Calculated properties

orthorhombic Ti-Ag compound TiAg (space group Imma) by HSE06 (remark: doubtful: it includes the strain energy of another functional's geometry) -> E_f 0.2 eV/atom; vs expt.: TiAg (P4/nmm): formation enthalpy = -3.199 kJ/mol (powder, direct synthesis calorimetry)
trigonal BaVAsO₆ (space group P3̄1c) by r2SCAN -> E_f -2.4 eV/atom
hexagonal zirconium chromium aluminum nitride Zr₄CrAlN₂ (space group P6̄m2) by AM05 (remark: doubtful: it includes the strain energy of another functional's geometry) -> E_f -0.8 eV/atom
monoclinic barium gadolinium telluride BaGd₂Te₃ (space group C2/m) by PBEsol -> E_f -1.6 eV/atom